Computed values

formula; symmetry; lab value; functional; remark; result
TaS2 (tantalum sulfide); P6_3/mmc; plasma energy = 2.98 eV (single crystal, in the basal plane, in-plane reflectivity); r2SCAN, from the Fermi surface; -; average plasma frequency ωp 2.11 eV
LaCoN3 (lanthanum cobalt nitride); P4bm; -; r2SCAN meta-GGA; -; "shear modulus G 51 GPa; Young's modulus 138 GPa"
rhombohedral Bi2Te3; R-3m; -; r2SCAN+rVV10 with the gap of HSE06, with independent particles; -; "highest principal refractive index n_max (λ → ∞) 5.05; effective single-oscillator energy 2.2 eV"
CdHg2SeS2; Imm2; -; r2SCAN+rVV10; -; "shear modulus G 14 GPa; Young's modulus 38 GPa"
Y4Ge2N; I4/mmm; -; r2SCAN meta-GGA; -; "plasma frequency anisotropy ωp,mid/ωp,max along the principal axes 1; α_sol (flat surface) 57 %; visible light transmission (VLT) at 10 nm film thickness 32 %; plasmonic figure of merit −ε′/ε″ at 633 nm 0.00; spectral reflectance at 633 nm 42 %; 633 nm reflectivity contrast between light polarizations 0 points"
Sc2In3Al intermetallic; Cmmm; -; r2SCAN meta-GGA; -; "shear modulus G 47 GPa; Young's modulus 115 GPa"
KCuHfS3 (potassium copper hafnium sulfide); Cmcm; -; r2SCAN meta-GGA; -; "mass density 4.90 g/cc; formation energy with respect to competing phases -74 meV/atom; E_coh 4.81 eV atom⁻¹"
MgZn3S4 (magnesium zinc sulfide); P-43m; -; Boltzmann equation in r2SCAN; -; "off-diagonal fraction κOD/κL at 300 K (BTE, r2SCAN) 1.23 %; lattice thermal conductivity anisotropy ratio κ_max/κ_min at 300 K (BTE, r2SCAN) 1.00; minimum over directions of the lattice thermal conductivity κl at 300 K from r2SCAN Boltzmann transport 18.99 W m-1 K-1; mean ratio of phonon line width to phonon frequency at 300 K (DFT-BTE, r2SCAN) 1.35 %; direction-averaged lattice contribution to the thermal conductivity at 300 K from Boltzmann transport theory at the r2SCAN level 18.99 W m-1 K-1; mean phonon thermal conductivity κph at 300 K and 20 nm grain size calculated with the r2SCAN functional 3.06 W m-1 K-1"
SbCl3F2; I-4; -; HSE06 hybrid DFT; -; "HSE06 minimum same-k energy spacing from the lowest conduction band to the next near the conduction band minimum (up to 5 eV) 0.99 eV; HSE06-calculated limited DOS effective mass of electrons 0.76 m_e"
Ti4ZnBi2 intermetallic; I4/mcm; -; r2SCAN+rVV10; -; computed VBM–CBM gap 0.00 eV
Ba3Ag2Au3; Cmcm; -; r2SCAN+rVV10; -; magnetic moment 0.00 μ_B/atom
TaTlTeO6(0001); P312; -; r2SCAN meta-GGA; may be polar; surface energy σ 0.55 J/m²